Computed values

BiInS2 (R-3m), neutral S vacancy | DFT-r2SCAN | vacancy-induced Δμ_tot: 0.00 μ_B
LuRhGe2 (Immm) | r²SCAN+rVV10 | crystal density: 9.75 g/cm^3 | decomposition energy (negative if stable): 2 meV per atom | cohesion energy: 5.47 eV per atom | D(E_F): 0.25 per eV per atom
hexagonal Mg₂PtAl (P6₃/mmc) | r²SCAN+rVV10 | formation enthalpy: -0.73 eV per atom
GaSb | r²SCAN+rVV10 | bulk modulus K: 56 GPa; vs expt.: bulk modulus = 56.2 GPa (300 K, from elastic constants)
monoclinic Ag₂In₂TeSe₃ (C2) | DFT-r2SCAN | mean atomic volume: 29.5 Å³/atom
orthorhombic LaRhSb (Pnma) | DFT-r2SCAN | mean atomic volume: 23.5 Å³/atom
orthorhombic CaMg₄₀Zn₇N₃₂ (Imm2) | r²SCANh | crystal density: 3.26 g/cm^3 | decomposition energy (negative if stable): 119 meV per atom
Cs2CaF4 (I4/mmm) | r²SCAN+U ΔSCF, scaled to measurement | estimated lowest 4f→5d absorption energy of Ce³⁺: 3.98 eV